DFT results

crystal, space group, system, theory, remark, result, lab value
P2S2Se, "Immm, orthorhombic", -, DFT (PBEsol), -, density of states N(E) averaged over approximately E_F ± 0.4 eV 0.300 states/eV per atom; frequency of the highest optical mode at Γ in the computed cell 361.7 cm^-1, -
θ-MnN, I4/mmm, +3% uniaxial strain along [110], DFT (PBEsol), -, density of states N(E) averaged over approximately E_F ± 0.4 eV 0.516 states/eV per atom; frequency of the highest optical mode at Γ in the computed cell 532.6 cm^-1; largest on-site spin moment 2.792 μ_B; uniaxial stress σ (positive in tension) 8.992 GPa, "unstrained MnN (θ, tetragonally distorted rocksalt, I4/mmm): ordered moment 3.3 μB (for Mn, 298 K, neutron powder diffraction)"
Re4S4TeSe3, R3m, -, DFT (PBEsol), -, density of states N(E) averaged over approximately E_F ± 0.4 eV 0.149 states/eV per atom; modulus of rigidity (Hill average) 51.93 GPa; Young's modulus (Voigt–Reuss–Hill average) 131.1 GPa; frequency of the highest optical mode at Γ in the computed cell 460.1 cm^-1; mixing energy relative to ReSTe and ReSSe in the F-43m structure 7.987 meV/atom; isotropic Poisson ratio (VRH) 0.262, -
TaF4, I4/mmm, -, rVV10, doubtful: it relaxed to a cell whose proportions differ from the given one's by over 8%, density of states N(E) averaged over approximately E_F ± 0.4 eV 0.580 states/eV per atom; frequency of the highest optical mode at Γ in the computed cell 593.8 cm^-1, -
AuNi2In, "F222, orthorhombic", -, vdW-DF-cx, -, density of states N(E) averaged over approximately E_F ± 0.4 eV 0.886 states/eV per atom, -
Sc2MnFeAu8, "I4/mmm, tetragonal", -, r2SCAN meta-GGA, -, density of states N(E) averaged over approximately E_F ± 0.4 eV 0.396 states/eV per atom; spin polarization ratio near the Fermi energy -13.92 %; frequency of the highest optical mode at Γ in the computed cell 249.1 cm^-1; largest on-site spin moment 4.347 μ_B; mixing energy relative to ScMnAu4 and ScFeAu4 in the P4/mmm structure -3.015 meV/atom, -
NbMo2Al9, "Fmmm, orthorhombic", -, HSE06 hybrid DFT, -, density of states N(E) averaged over approximately E_F ± 0.4 eV 0.331 states/eV per atom; frequency of the highest optical mode at Γ in the computed cell 411.5 cm^-1, -
Ga3AlNSb2As, "Pm, monoclinic", -, HISS, -, density of states N(E) averaged over approximately E_F ± 0.4 eV 0.044 states/eV per atom; mixing energy relative to Ga3AlNAs3 and Ga3AlNSb3 in the Pm structure -6.994 meV/atom, -
ZrPtNiZn, "Imm2, orthorhombic", -, HSE06 hybrid DFT, -, density of states N(E) averaged over approximately E_F ± 0.4 eV 0.503 states/eV per atom, -
TiNbSi4, "P-1, triclinic", -, LAK, -, density of states N(E) averaged over approximately E_F ± 0.4 eV 0.382 states/eV per atom, -
AuAg, "Pmma, orthorhombic", -, DFT (PBEsol), -, density of states N(E) averaged over approximately E_F ± 0.4 eV 0.287 states/eV per atom; Drude plasma energy ħω_p averaged over directions 8.018 eV; orientation-averaged ρλ product 9.892 10⁻¹⁶ Ω m², "Au0.5Ag0.5 (alloy, Fm-3m): plasma energy 9.02 eV (film, Drude term of a Drude plus two-critical-point model)"
Ti2Ni3Pd3, "C222, orthorhombic", -, DFT-LDA, -, density of states N(E) averaged over approximately E_F ± 0.4 eV 0.858 states/eV per atom; mixing energy relative to TiPd3 and TiNi3 in the I4/mmm structure 40.91 meV/atom, -
TaVIr2O8, "Immm, orthorhombic", "(001)-plane biaxial strain: +1%, cell clamped out of plane", N12, -, density of states N(E) averaged over approximately E_F ± 0.4 eV 0.509 states/eV per atom; largest on-site spin moment 0.000 μ_B; total energy per atom referenced to zero strain 4.339 meV/atom; average in-plane stress (tensile positive) 7.010 GPa, -
In2Ga5N6Sb, "R3m, rhombohedral", -, r2SCAN meta-GGA, -, density of states N(E) averaged over approximately E_F ± 0.4 eV 0.097 states/eV per atom, -
V3Zn6AlGa2, "C2/m, monoclinic", -, r2SCAN+SOC, -, density of states N(E) averaged over approximately E_F ± 0.4 eV 0.328 states/eV per atom; mixing energy relative to VZn2Ga and VZn2Al in the P4/mmm structure 0.781 meV/atom, -
In6Bi3Te2Se, C2/m, -, GAM, -, density of states N(E) averaged over approximately E_F ± 0.4 eV 0.532 states/eV per atom, -
NbNiB4, "Cmmm, orthorhombic", -, r2SCAN meta-GGA, -, density of states N(E) averaged over approximately E_F ± 0.4 eV 0.367 states/eV per atom, -
Mn5Fe3, "R32, rhombohedral", -, r2SCAN meta-GGA, doubtful, density of states N(E) averaged over approximately E_F ± 0.4 eV 0.742 states/eV per atom; spin polarization ratio near the Fermi energy -19.10 %; frequency of the highest optical mode at Γ in the computed cell 365.7 cm^-1; largest on-site spin moment 3.592 μ_B, -
Zr3Ti6CN2, "C2/m, monoclinic", -, r2SCAN meta-GGA, -, density of states N(E) averaged over approximately E_F ± 0.4 eV 0.654 states/eV per atom, -
NbPdGa, "Fmm2, orthorhombic", -, HSE06 hybrid DFT, -, density of states N(E) averaged over approximately E_F ± 0.4 eV 0.314 states/eV per atom, -
Zr2TiCo6Sn3, "Immm, orthorhombic", -, DFT (PBEsol), -, density of states N(E) averaged over approximately E_F ± 0.4 eV 0.510 states/eV per atom; spin polarization ratio near the Fermi energy -0.55 %; largest on-site spin moment 1.057 μ_B, -
Sn3TaSe6Te2, "P2/m, monoclinic", -, rev-vdW-DF2, -, density of states N(E) averaged over approximately E_F ± 0.4 eV 0.258 states/eV per atom, -
MoVC, I-42d, -, r2SCAN meta-GGA, -, density of states N(E) averaged over approximately E_F ± 0.4 eV 0.694 states/eV per atom, -
Zr3Sc3Ru2Pd4, "I4/mmm, tetragonal", -, DFT (PBEsol), -, density of states N(E) averaged over approximately E_F ± 0.4 eV 0.682 states/eV per atom, -
ZrNbAl3Ga, "R3m, rhombohedral", -, DFT (PBEsol), -, density of states N(E) averaged over approximately E_F ± 0.4 eV 0.401 states/eV per atom; modulus of rigidity (Hill average) 93.66 GPa; Young's modulus (Voigt–Reuss–Hill average) 228.1 GPa; frequency of the highest optical mode at Γ in the computed cell 501.0 cm^-1; mixing energy relative to ZrNbAl4 and ZrNbGa4 in the F-43m structure -26.11 meV/atom; isotropic Poisson ratio (VRH) 0.218, -
Mg3Y6Cu2Ni, "Cmmm, orthorhombic", biaxially strained by +1% in the (010) plane, DFT (PBEsol), -, density of states N(E) averaged over approximately E_F ± 0.4 eV 0.848 states/eV per atom; total energy per atom referenced to zero strain 1.085 meV/atom; average in-plane stress (tensile positive) 0.782 GPa, -
Sc3NbO, "Pm-3m, cubic", -, r2SCAN meta-GGA, -, density of states N(E) averaged over approximately E_F ± 0.4 eV 1.044 states/eV per atom, -
cubic perovskite BaNbO3, Pm-3m, -, r2SCAN meta-GGA, -, density of states N(E) averaged over approximately E_F ± 0.4 eV 0.254 states/eV per atom; modulus of rigidity (Hill average) 99.62 GPa; Young's modulus (Voigt–Reuss–Hill average) 253.5 GPa; C11 346.3 GPa; C12 105.0 GPa; C44 87.61 GPa, -
Y2Ag3AuIn2, "P-4m2, tetragonal", -, r2SCAN+rVV10, -, density of states N(E) averaged over approximately E_F ± 0.4 eV 0.347 states/eV per atom, -
PtPdSi, "P4/nmm, tetragonal", -, WC, -, density of states N(E) averaged over approximately E_F ± 0.4 eV 0.190 states/eV per atom, -
HfPd3, Pm-3m, -, DFT (PBEsol), -, density of states N(E) averaged over approximately E_F ± 0.4 eV 0.440 states/eV per atom, -
HfZr2Rh6Ga3, "Immm, orthorhombic", -, DFT (PBEsol), -, density of states N(E) averaged over approximately E_F ± 0.4 eV 0.306 states/eV per atom; modulus of rigidity (Hill average) 76.73 GPa; Young's modulus (Voigt–Reuss–Hill average) 204.6 GPa; frequency of the highest optical mode at Γ in the computed cell 226.0 cm^-1; mixing energy relative to HfRh2Ga and ZrRh2Ga in the I4/mmm structure -0.156 meV/atom; isotropic Poisson ratio (VRH) 0.333, -